Simulation summary

titanium dioxide (TiO2) (R-3m, no. 166); r2SCAN; volume per atom 24.3 A^3/atom; vs lab value: TiO2 (P42/mnm): volume = 10.41 Å³/atom (diffraction)
CdZn4Se5 (R3m), -0.5% biaxial strain in the (0001) plane; PBEsol; volume per atom 23.3 A^3/atom
LuMn4Tb (F-43m, no. 216); PBEsol; volume per atom 14.5 A^3/atom
palladium disulfide (PdS2) (Pbca, no. 61); PBE+D3(BJ); volume per atom 18.2 A^3/atom; vs lab value: volume = 18.99 Å³/atom (diffraction)
indium monosulfide (InS) (P-6m2, no. 187); r2SCAN+rVV10; volume per atom 26.3 A^3/atom; vs lab value: InS (Pnnm): volume = 23.29 Å³/atom (diffraction)
CoPd (P-6m2, no. 187); SevenNet-l3i5 (machine-learned potential); volume per atom 13.5 A^3/atom
MgZnO2 (C2/m), +3% biaxial strain in the (001) plane; PET-MAD-S 1.6 (machine-learned potential); volume per atom 9.9 A^3/atom
Al2GaIn2P5 (R3m, no. 160); PET-MAD-S 1.6+D3(BJ) (machine-learned potential); volume per atom 22.2 A^3/atom
B2O7SrTi2 (R32, no. 155), +1.5% uniaxial strain along [11-20]; PBEsol; volume per atom 15.7 A^3/atom
ordered Cd0.5Zn0.5S (R3m, no. 160), -0.5% biaxial strain in the (10-10) plane; PET-OMat-S (machine-learned potential); volume per atom 23.0 A^3/atom
Al3In2N6Sc (P3m1, no. 156); r2SCAN; volume per atom 12.8 A^3/atom
B1 indium arsenide; LDA; volume per atom 21.9 A^3/atom; vs lab value: InAs (F-43m): volume = 27.79 Å³/atom (diffraction)
alpha-molybdenum disilicide, at 3 GPa; LAK; volume per atom 13.4 A^3/atom; vs lab value: MoSi2 (I4/mmm) at ambient pressure: volume = 13.42 Å³/atom (diffraction)
GeSc2Te4 (R3m, no. 160); LDA; volume per atom 27.2 A^3/atom
CdHgS2 (P3m1), +0.75% biaxial strain in the (0001) plane; PET-OMAD-S (machine-learned potential); volume per atom 25.2 A^3/atom
Ti3Nb3Al2C4 (P3m1), +2% uniaxial strain along [11-20]; PET-MAD-S 1.6 (machine-learned potential); volume per atom 13.1 A^3/atom